Calculations on Ca3Rh (Pnma, No. 62) with TM yield a calculated band gap of 0.0 eV.

Calculations on anatase HfO2 (I41/amd) with DFT (PBEsol) yield a volume of 14 Å³/atom. In experiments on HfO2 (P21/c), the volume is 11.53 Å³/atom (diffraction).